According to PBEsol, K3TiPt2 (space group No. 164) has a crystal density of 4.05 g cm⁻³ and a total DOS at the Fermi energy of 0.76 per eV per atom.
According to PBEsol, Rb3Au7 (space group No. 65) (wavelength: 633, thickness: 10) has a polarization contrast in reflectance at 633 nm of 18 points.
At the r2SCAN level, Cs4MoO5 (space group No. 5) shows a net spin moment of 0.00 Bohr magnetons per atom.
At the HSE06 level, Ba2GeBr6 (space group No. 157) shows a calculated bandgap energy of 3.97 eV.
According to PBEsol with the coupling to phonons, AgCdSb (space group F-43m) has a Sommerfeld constant γ of 3.60 mJ/(mol K²).
According to r2SCAN+rVV10, KAuPo (space group No. 119) has a V/N of 32.8 A^3/atom.
At the Boltzmann equation in r2SCAN level, NaZnAs (space group No. 129) (temperature: 300) shows an average lattice thermal conductivity at 300 K from the Boltzmann transport equation with r2SCAN of 2.63 W m⁻¹ K⁻¹, a lattice thermal conductivity along the least conductive direction at 300 K (BTE, r2SCAN) of 1.66 W m⁻¹ K⁻¹ and a κph anisotropy ratio (max/min, 300 K, r2SCAN-BTE) of 1.88.
According to HSE06, NaBaCoH6 (space group No. 216) has a calculated Eg^dir of 4.41 eV.
At the r2SCAN level, Cs3As7 (space group No. 1) shows a net spin moment of 0.00 Bohr magnetons per atom.
According to PBE, LaCdAl (space group No. 74) has a net spin moment of 0.00 Bohr magnetons per atom.
According to HSE06, on the structure from r2SCAN+rVV10, RbBr3 (space group No. 166) has an optical dielectric constant ε∞ calculated with HSE06 of 3.72.
At the r2SCAN+rVV10 level, orthorhombic Ca2Sn shows a net spin moment of 0.00 Bohr magnetons per atom.
At the r2SCAN+rVV10 level, AgAlCl4 (space group I-4) shows a calculated Eg^dir of 4.25 eV.
At the r2SCAN+rVV10 level, SrCdSnSe4 (space group No. 40) shows a crystal density of 5.17 g cm⁻³, an energy relative to competing phases of -2 meV per atom and an energy of cohesion of 3.59 eV per atom. Experimentally, SrCdSnSe4 (orthorhombic) has a density of 5.196 g/cm³ (X-ray density).
According to r2SCAN+rVV10, Hf4CNCl4 (space group No. 10) has an α_sol (flat surface) of 51 %, a plasmonic quality factor −ε1/ε2 at 633 nm of 0.30, a R(633 nm) of 53 % and a polarization contrast in reflectance at 633 nm of 38 points.
According to PBEsol, Ta2AlC MAX phase (space group P63/mmc) has a phonon-limited electrical resistivity at 300 K in the lowest-resistivity direction of 9.56 uOhm cm, a maximum-to-minimum directional resistivity ratio of 5.08, a resistivity due to phonon scattering at 77 K, calculated with Ziman's formula of 1.70 uOhm cm, a relative temperature coefficient of the electron-phonon resistivity, d(ln ρ)/dT, at 300 K of 0.41 % per K, a Drude transport lifetime τtr at T = 300 K of 15.3 fs and a Drude plasma frequency ωp from PBEsol of 4.95 eV.
According to r2SCAN+rVV10, ordered Na2W0.5Mo1.5O7 (space group No. 15) has a calculated Eg^dir of 3.70 eV.
According to r2SCAN, BaZnSn3 (space group No. 107) has a r2SCAN square-wire resistivity ρ (w = 8 nm, T = 300 K) of 25.3 uOhm cm.
At the r2SCAN level, LiCaCd (space group No. 44) shows an α_sol (flat surface) of 23 %, a plasmonic quality factor −ε1/ε2 at 633 nm of 2.12, a R(633 nm) of 81 %, a visible light transmission (VLT) at 10 nm film thickness of 52 %, a polarization contrast in reflectance at 633 nm of 6 points and an ωp,mid/ωp,max (principal values) of 0.92.
According to PBEsol, ScCo2Ge2 (space group No. 139) has a net spin moment of 0.00 Bohr magnetons per atom.
According to r2SCAN+rVV10, harmonic, TaSeS (space group No. 156) has a lowest zone-centre optical mode frequency calculated with r2SCAN (negative if imaginary) of 154 1/cm, a max. phonon frequency at q = 0 (r2SCAN, without NAC) of 359 1/cm, a minimum r2SCAN phonon frequency at cell-doubling zone-boundary points (negative if imaginary) of 24 1/cm, a most negative phonon frequency with r2SCAN+rVV10 (imaginary shown as negative, 0 if no mode is imaginary) of -66 1/cm and a highest phonon frequency calculated with r2SCAN of 367 1/cm.
At the r2SCAN level, ZrO(C4O4) (space group No. 1) shows a clamped-ion dielectric permittivity ε(∞) of 3.82.
At the r2SCAN with independent particles and HSE06's gap, at long wavelengths level, K2In2SiS4 (space group No. 4) shows an IPA birefringence Δn(0) in the static limit of 0.173 and a zero-frequency IPA refractive index n(0) of 2.32.
At the PBEsol level, TaRe2Al (space group No. 225) shows an electrical resistivity of a square nanowire 8 nm wide at 300 K of 19.7 uOhm cm.
At the HSE06 level, CaMgGe (space group No. 62) shows a calculated bandgap energy of 0.29 eV.
At the r2SCAN level, Na7CdPb (space group No. 22) shows a hyperbolic bandwidth of 0.00 eV, a chroma √(a*² + b*²) of 2, a CIE L* of 89, an a* of 0.00, a b* color value (+ yellow, − blue) of 2 and a minimum principal-axis plasma energy ħω_p,min of 2.69 eV.
According to r2SCAN, Pb3Ti2O7 (space group No. 44) has an effective hole mass mh* along the direction of largest mass of 8.30 m0, a separation ΔE between the top valence band and the next lower band at the hole band edge of 0.53 eV, a minimum energy separation to the next conduction band for states near the CBM of 0.00 eV and a smallest energy separation to the next band among states near the valence band maximum of 0.40 eV.
According to r2SCAN, Li2ThN2 (space group P-3m1) has an average electron effective mass of 0.98 m0.
At the HSE06 level, Cd2P3I (space group No. 15) shows a calculated Eg^dir of 2.32 eV. Experimentally, Cd2P3I (Cc) has a band gap of 1.83 eV.
At the r2SCAN+rVV10 level, Pr4Pt16B3 (space group No. 25) shows a V/N of 16.9 A^3/atom.
At the r2SCAN level, Na2PdCl4 (space group P4/mmm) shows a clamped-ion dielectric permittivity ε(∞) of 2.94, a frequency of the lowest-lying optical mode of -34 1/cm and a wavenumber of the highest vibrational mode at the Brillouin zone center with TO–LO splitting of 347 1/cm.
At the r2SCAN+rVV10 level, GeTe2 (space group No. 122) shows a net spin moment of 0.00 Bohr magnetons per atom.